| Formula | Space group | Case | lab value | Functional | Remark | Result |
|---|---|---|---|---|---|---|
| Ru₃Co₃Ni intermetallic | I4mm, no. 107 | ε_biax = -4.5% in the (001) plane | - | DFT (r2SCAN) | - | net spin moment 1.08 μB/atom |
| Co7Cu | Fm-3m | - | - | WC | - | theoretical energy gap 0.00 eV |
| tin niobium molybdenum sulfide SnNbMoS₆ | P3m1, no. 156 | - | - | PBEsol+DMFT | - | theoretical energy gap 0.00 eV |
| zirconium nickel sulfide Zr₂NiS₄ | Cm, no. 8 | ε_[010] = -4.5%, uniaxial | - | SevenNet-0 (machine-learned potential) | - | strain energy 10.97 meV per atom; σ (uniaxial, tension positive) -3.957 GPa |
| lead silver zinc phosphide Pb₃Ag₂Zn₂P₄ | P3̄m1, no. 164 | with the lattice vectors of Ca₃Ag₂Zn₂P₄ | - | DFT (r2SCAN) | - | average nearest-neighbor distance 2.590 Å; mean Pb-site bond distance (CN = 12) 3.163 Å |
| CaAl2ZrO6 | R3 | - | - | DFT (PBEsol) | - | theoretical energy gap 4.39 eV |
| stannite Cu₂CdGeSe₄ | - | ε_[110] = -1.2%, uniaxial | - | MACE-MPA-0 (machine-learned potential) | - | strain energy 0.657 meV per atom; σ (uniaxial, tension positive) -0.730 GPa |
| InBPSb | P3m1, no. 156 | ε_[11̄00] = -1.2%, uniaxial | - | hybrid DFT (HSE06) | - | theoretical energy gap 0.69 eV |
| KBaBi intermetallic | F4̄3m, no. 216 | - | - | DFT (r2SCAN) | - | bulk elastic modulus 19 GPa |
| Ru₃Ir₄Co intermetallic | Amm2, no. 38 | ε_[100] = -1.5%, uniaxial | - | DFT (r2SCAN) | - | density of states N(E) averaged over approximately EF ± 0.2 eV 1.001 states/eV per atom; strain energy 4.071 meV per atom; σ (uniaxial, tension positive) -6.685 GPa |
| Zn₂CdBe₄STe₆ | Cm, no. 8 | - | - | PET-MAD-S 1.6 (machine-learned potential) | - | cell volume per atom 24.4 Å3/atom |
| PbMg₂SeTe₂ | Cm, no. 8 | - | - | OFR2 | - | mh* (harmonic average over directions) 0.696 m_e |
| GePbC₂ | P3m1, no. 156 | under an applied pressure of 4 GPa | - | r2SCAN+rVV10 | - | cell volume per atom 14.6 Å3/atom |
| CaNi₂GeSi | P4/nmm, no. 129 | - | - | DFT (PBEsol) | - | min. optical phonon freq. at Γ (imag. as negative) 90.74 cm^-1 |
| c-TiS₂ | - | ε_biax = +2% in the (110) plane | unstrained TiS2 (C2/m): volume = 39.12 Å³/atom (diffraction) | r2SCAN-L | - | cell volume per atom 20.1 Å3/atom |
| titanium ruthenium molybdenum nitride TiRu₂MoN₄ | P3̄m1, no. 164 | under an applied pressure of 3 GPa | - | LAK | - | density of states N(E) averaged over approximately EF ± 0.2 eV 0.844 states/eV per atom |
| VMo₈ intermetallic | I4/mmm, no. 139 | ε_biax = +1.6% in the (001) plane | - | DFT (PBEsol) | - | density of states N(E) averaged over approximately EF ± 0.2 eV 0.575 states/eV per atom; strain energy 11.74 meV per atom; mean biaxial stress (tension positive) 7.888 GPa |
| Fe7Pb | I4/mmm | - | - | hybrid DFT (HSE06) | doubtful: it relaxed to a cell whose proportions differ from the given one's by over 8% | cell volume per atom 14.0 Å3/atom |
| NSe | P2₁/c, no. 14 | - | - | rev-vdW-DF2 | - | theoretical energy gap 0.79 eV |
| CaMgIn₂Al intermetallic | I4̄m2, no. 119 | - | - | optPBE-vdW | - | density of states N(E) averaged over approximately EF ± 0.2 eV 0.257 states/eV per atom |
| CaAu4In2 | I4/mmm | -2% biaxial strain in the (100) plane | - | DFT (PBEsol) | - | density of states N(E) averaged over approximately EF ± 0.2 eV 0.303 states/eV per atom; strain energy 6.991 meV per atom; mean biaxial stress (tension positive) -2.910 GPa |
| W₂SSe₂Te | P3m1, no. 156 | ε_biax = +1.6% in the (0001) plane | - | HSE06+D3 | - | lattice strain Δd/d0 of the (0001) planes -0.561 % |
| barium palladium antimonide BaPd₂Sb₂ | C2/m, no. 12 | under an applied pressure of 3 GPa | - | DFT (PBEsol) | - | theoretical energy gap 0.00 eV |
| SiSn | P6₃mc, no. 186 | - | - | DFT (PBEsol) | - | theoretical lowest direct bandgap 0.295 eV |